First-principles data

[r2SCAN] Hf₃Si₅Ti₂Zr₂ (#5), pressurized to 4.5 GPa: calculated electronic band gap = 0.0 eV
[PBEsol] ordered Si₀.₅Ge₀.₂₅Sn₀.₂₅ (#156): DOS near E_F (about ±0.2 eV) = 0.230 states/eV per atom
[SevenNet-l3i5 (machine-learned potential)] HfIrO₈Ru₂ (#10): volume per atom = 11 Å^3/atom
[MACE-MPA-0 (machine-learned potential)] cubic sodium selenoantimonate: volume per atom = 27 Å^3/atom [experiment: volume 26.38 Å³/atom (diffraction)]
[rev-vdW-DF2] ordered AlP₀.₅As₀.₅ (#8), +1% uniaxial deformation along [100]: calculated electronic band gap = 1.4 eV
[PBE] ordered Ge₀.₅Si₀.₅O₂ (#4): volume per atom = 15 Å^3/atom
[PBE+D3(BJ)] In3GaSe4 (P3m1), -0.75% uniaxial strain along [1-100]: volume per atom = 28 Å^3/atom
[LDA] RbBr (rubidium bromide) (#221), (001) plane strained biaxially by +2%: ρ_calc = 4.268 g/cm3, average nearest-neighbor distance = 3.471 Å, shortest Rb–X distance (X in the first shell) = 3.471 Å, longest Rb–X distance (X = first-shell neighbor) = 3.471 Å, out-of-plane strain normal to (001) = -0.955 % [experiment: unstrained RbBr (Fm-3m): density 3.35 g/cm³ (single crystal, 300 K)]